Calculated properties

1. Zr2Co3Ni (R-3m): r2SCAN lattice constant a 4.863 Å, lattice constant c 11.80 Å, density 8.613 g/cm³, mean distance to the nearest neighbour 2.556 Å, shortest distance from Zr to its first shell of neighbours 2.834 Å, longest distance from Zr to its first shell of neighbours 2.978 Å
2. Al5As6Ga (Pmm2, no. 25): PBEsol lattice constant a 4.019 Å, lattice constant b 12.06 Å, lattice constant c 5.668 Å, density 3.955 g/cm³, mean distance to the nearest neighbour 2.458 Å, shortest distance from Al to its first shell of neighbours 2.458 Å
3. Co4MoPt (F-43m, no. 216): PBEsol lattice constant a 6.524 Å, density 12.60 g/cm³, mean distance to the nearest neighbour 2.437 Å, shortest distance from Mo to its first shell of neighbours 2.705 Å, longest distance from Mo to its first shell of neighbours 2.825 Å
4. BaCuZn2 (Cmcm): r2SCAN lattice constant a 4.120 Å, lattice constant b 11.76 Å, lattice constant c 7.506 Å, density 6.058 g/cm³, mean distance to the nearest neighbour 2.677 Å, shortest distance from Cu to another atom 2.517 Å
5. ordered OsOBr0.5Cl1.5 (C2, no. 5): r²SCAN+rVV10 lattice constant a 5.190 Å, lattice constant b 11.25 Å, lattice constant c 5.193 Å, density 6.557 g/cm³, mean distance to the nearest neighbour 2.141 Å, β of the conventional cell 91.01 °
6. CrB-type tantalum monoboride, -0.5% biaxial strain parallel to (001): r2SCAN lattice constant a 3.265 Å, lattice constant b 8.649 Å, lattice constant c 3.166 Å, density 14.24 g/cm³, mean distance to the nearest neighbour 2.143 Å, shortest distance from Ta to its first shell of neighbours 2.391 Å; vs experimental value: TaB (Cmcm): a = 3.275, b = 8.66, c = 3.153 Å (on the paper's own axes); unstrained TaB (orthorhombic, Cmcm): density = 14.2 g/cm³ (298 K)
7. Pb3Se3SnTe (Amm2, no. 38), -1% biaxial strain parallel to (001): r2SCAN lattice constant a 4.360 Å, lattice constant b 12.34 Å, lattice constant c 8.873 Å, density 7.685 g/cm³, mean distance to the nearest neighbour 3.048 Å, shortest distance from Sn to its first shell of neighbours 3.007 Å
8. InGa6As6Sb (R3m), at 2 GPa: r2SCAN lattice constant a 4.060 Å, lattice constant c 69.80 Å, density 5.521 g/cm³, mean distance to the nearest neighbour 2.454 Å, shortest distance from As to its first shell of neighbours 2.422 Å, longest distance from As to its first shell of neighbours 2.615 Å
9. ordered Hg0.25Zn0.75S0.25Te0.75 (R3m, no. 160), -0.75% biaxial strain parallel to (0001): r2SCAN lattice constant a 4.245 Å, lattice constant c 42.40 Å, density 6.111 g/cm³, mean distance to the nearest neighbour 2.555 Å, shortest distance from Zn to its first shell of neighbours 2.323 Å, longest distance from Zn to its first shell of neighbours 2.631 Å
10. CoPt6Sn (P4/mmm, no. 123): PBEsol lattice constant a 3.917 Å, lattice constant c 7.880 Å, density 18.51 g/cm³, mean distance to the nearest neighbour 2.721 Å, shortest distance from Co to its first shell of neighbours 2.705 Å, longest distance from Co to its first shell of neighbours 2.770 Å
11. ReSSe5W2 (Cm, no. 8), +3% biaxial strain parallel to (001): r²SCAN+D3(BJ) lattice constant a 5.848 Å, lattice constant b 10.06 Å, lattice constant c 6.627 Å, density 8.720 g/cm³, mean distance to the nearest neighbour 2.473 Å, shortest distance from Re to its first shell of neighbours 2.379 Å
12. In5As3S3 (Pmm2): HSE06 lattice constant a 4.190 Å, lattice constant b 12.55 Å, lattice constant c 6.009 Å, density 4.705 g/cm³, mean distance to the nearest neighbour 2.512 Å, shortest distance from S to its first shell of neighbours 2.394 Å
13. Ca2Fe2N3 (C2/m), -1.6% uniaxial strain along [010]: r2SCAN lattice constant a 9.878 Å, lattice constant b 3.210 Å, lattice constant c 5.605 Å, density 4.546 g/cm³, mean distance to the nearest neighbour 2.007 Å, shortest distance from N to its first shell of neighbours 1.797 Å
14. Ge2Pt2Y (P4/nmm, no. 129), 9 GPa: PBEsol lattice constant a 3.985 Å, lattice constant c 10.73 Å, density 12.17 g/cm³, mean distance to the nearest neighbour 2.544 Å, shortest distance from Y to its first shell of neighbours 3.012 Å, longest distance from Y to its first shell of neighbours 3.429 Å
15. KLaO6Ti2 (C2/m, no. 12): r2SCAN lattice constant a 11.40 Å, lattice constant b 5.418 Å, lattice constant c 5.901 Å, density 3.627 g/cm³, mean distance to the nearest neighbour 1.986 Å, β of the conventional cell 111.8 °
16. hafnium monoxide (P-62m, no. 189), uniaxial strain ∥ [11-20]: -1%: r2SCAN lattice constant a 5.204 Å, lattice constant c 3.185 Å, density 13.05 g/cm³, mean distance to the nearest neighbour 2.155 Å, shortest distance from O to its first shell of neighbours 2.112 Å, longest distance from O to its first shell of neighbours 2.241 Å
17. ZrSnS2Se2 (P3m1), +1.2% biaxial strain in the (0001) plane: r²SCAN+D3(BJ) lattice constant a 3.780 Å, lattice constant c 11.99 Å, density 4.836 g/cm³, mean distance to the nearest neighbour 2.627 Å, shortest distance from S to its first shell of neighbours 2.574 Å, longest distance from S to its first shell of neighbours 2.609 Å
18. GeZr2 (P4/nmm, no. 129): r2SCAN lattice constant a 3.954 Å, lattice constant c 7.736 Å, density 7.003 g/cm³, mean distance to the nearest neighbour 2.804 Å
19. F6NiSb (R-3, no. 148): r2SCAN lattice constant a 5.219 Å, lattice constant c 14.03 Å, density 4.432 g/cm³, mean distance to the nearest neighbour 1.994 Å, shortest distance from Ni to its first shell of neighbours 1.989 Å, longest distance from Ni to its first shell of neighbours 1.989 Å
20. Cu3O6Sc (Cmmm, no. 65), uniaxial strain ∥ [010]: -1%: r2SCAN lattice constant a 6.743 Å, lattice constant b 9.482 Å, lattice constant c 3.181 Å, density 5.414 g/cm³, mean distance to the nearest neighbour 1.892 Å, shortest distance from Cu to its first shell of neighbours 1.813 Å
21. CuMnO2 (P-1, no. 2), uniaxial strain ∥ [100]: +1%: HSE06 lattice constant a 2.908 Å, lattice constant b 3.173 Å, lattice constant c 5.878 Å, density 5.333 g/cm³, mean distance to the nearest neighbour 1.863 Å, shortest distance from Mn to its first shell of neighbours 1.923 Å; vs experimental value: CuMnO2 (P-1): a = 2.88 Å (2 K, neutron powder diffraction, on the paper's own axes); unstrained CuMnO2 (crednerite, C2/m): density = 5.3 g/cm³
22. ordered Mg1.5Zn0.5PbS2Se (P1, no. 1), +0.75% biaxial strain parallel to (001): HSE06 lattice constant a 6.502 Å, lattice constant b 7.513 Å, lattice constant c 7.537 Å, density 4.354 g/cm³, mean distance to the nearest neighbour 2.501 Å, shortest distance from Mg to its first shell of neighbours 2.426 Å
23. Sc5AsSe4 (Immm): r2SCAN lattice constant a 3.868 Å, lattice constant b 5.452 Å, lattice constant c 19.34 Å, density 5.011 g/cm³, mean distance to the nearest neighbour 2.711 Å
24. barium metaniobate (Pmma, no. 51), +0.8% biaxial strain parallel to (010): r2SCAN lattice constant a 10.59 Å, lattice constant b 3.916 Å, lattice constant c 6.209 Å, density 5.406 g/cm³, mean distance to the nearest neighbour 2.061 Å, shortest distance from Ba to its first shell of neighbours 2.811 Å; vs experimental value: unstrained BaNb2O6 (orthorhombic): density = 5.44 g/cm³ (298 K)